Simulation summary

- AlAuPt2 (P4/mmm, #123): EAM (force field) (remark: without LO-TO splitting) maximum zone-center phonon frequency (no LO-TO splitting) 259 cm-1
- NiTaAs (P63/mmc, #194): r2SCAN meta-GGA (remark: without LO-TO splitting) maximum zone-center phonon frequency (no LO-TO splitting) 358 cm-1
- In4As3Bi (P-43m, #215): GFN1-xTB (tight binding) (remark: without LO-TO splitting) maximum zone-center phonon frequency (no LO-TO splitting) 200 cm-1
- Sn3Ge4S3Se4 (R3m, #160): SevenNet-l3i5 (machine-learned potential) (remark: without LO-TO splitting) maximum zone-center phonon frequency (no LO-TO splitting) 259 cm-1
- MoVSi2C4 (P3m1, #156), under an applied pressure of 4 GPa: r2SCAN meta-GGA (remark: without LO-TO splitting) maximum zone-center phonon frequency (no LO-TO splitting) 811 cm-1
- A15 V3Sn (Pm-3n): HSE12 (remark: without LO-TO splitting) maximum zone-center phonon frequency (no LO-TO splitting) 296 cm-1
- MgPd3Au2 (P-3m1), on the lattice of MgPd3Cu2: PET-OMat-S (machine-learned potential) (remark: without LO-TO splitting) maximum zone-center phonon frequency (no LO-TO splitting) 306 cm-1
- In2SeS (R3m): MACE-MPA-0 (machine-learned potential) (remark: without LO-TO splitting) maximum zone-center phonon frequency (no LO-TO splitting) 226 cm-1
- Ga2Te5 (I4/m, #87), -2.4% isotropic strain within the (001) plane: DFT (PBEsol) (remark: without LO-TO splitting) maximum zone-center phonon frequency (no LO-TO splitting) 232 cm-1
- CuCa2O4 (I4/mmm, #139): DFT (PBEsol) (remark: without LO-TO splitting) maximum zone-center phonon frequency (no LO-TO splitting) 671 cm-1
- TiKF5 (Immm, #71), lattice parameters set to KZrF5 values: r2SCAN meta-GGA (remark: without LO-TO splitting) maximum zone-center phonon frequency (no LO-TO splitting) 649 cm-1
- Ga4BAs5 (I-4m2, #119), -2% uniaxial deformation along [100]: r2SCAN meta-GGA (remark: without LO-TO splitting) maximum zone-center phonon frequency (no LO-TO splitting) 582 cm-1
- Cu4Si (I4/m, #87), +2.25% uniaxial deformation along [001]: r2SCAN meta-GGA (remark: without LO-TO splitting) maximum zone-center phonon frequency (no LO-TO splitting) 284 cm-1
- BaSr3S4 (P4/mmm): SevenNet-l3i5 (machine-learned potential) (remark: without LO-TO splitting) maximum zone-center phonon frequency (no LO-TO splitting) 232 cm-1
- AlSc2N3 (Immm, #71), under an applied pressure of 2.5 GPa: r2SCAN meta-GGA (remark: without LO-TO splitting) maximum zone-center phonon frequency (no LO-TO splitting) 647 cm-1
- VYOSe2 (C2/m, #12), under an applied pressure of 2.5 GPa: MACE-MPA-0 (machine-learned potential) (remark: without LO-TO splitting) maximum zone-center phonon frequency (no LO-TO splitting) 428 cm-1
- In2AuPd (P-3m1, #164), -1.5% isotropic strain within the (0001) plane: PET-OMat-S (machine-learned potential) (remark: without LO-TO splitting) maximum zone-center phonon frequency (no LO-TO splitting) 160 cm-1
- ordered Mg0.25Cd0.5Zn0.25Te (Amm2, #38): DFT (PBEsol) (remark: without LO-TO splitting) maximum zone-center phonon frequency (no LO-TO splitting) 257 cm-1
- γ-InSe (R3m, #160), under an applied pressure of 2 GPa: rev-vdW-DF2 (remark: without LO-TO splitting) maximum zone-center phonon frequency (no LO-TO splitting) 227 cm-1 [measured: InSe (γ (3R), R3m) at ambient pressure: highest zone-centre phonon 225 cm⁻¹ (single crystal, A1 nonpolar mode, Raman scattering)]
- Ga2ScLa (P4/mmm, #123): r2SCAN meta-GGA (remark: without LO-TO splitting) maximum zone-center phonon frequency (no LO-TO splitting) 201 cm-1
- ZrHf3O (Pm-3m, #221): vdW-DF3-opt1 (remark: without LO-TO splitting) maximum zone-center phonon frequency (no LO-TO splitting) 463 cm-1
- SrSbBiO6 (P312), +1.5% uniaxial strain along [11-20]: DFT (PBEsol) (remark: without LO-TO splitting) maximum zone-center phonon frequency (no LO-TO splitting) 615 cm-1
- Ti2TaSiC4 (P3m1, #156), [0001] axis strained by -2.4%, remaining dimensions unchanged: r2SCAN meta-GGA (remark: without LO-TO splitting) maximum zone-center phonon frequency (no LO-TO splitting) 792 cm-1
- α-V2O5, +0.75% [010]/[100] shear strain: r2SCAN+D3(BJ)-ATM (remark: without LO-TO splitting) maximum zone-center phonon frequency (no LO-TO splitting) 1048 cm-1 [measured: unstrained V2O5 (Pmmn): highest zone-centre phonon 992 cm⁻¹ (Raman spectroscopy)]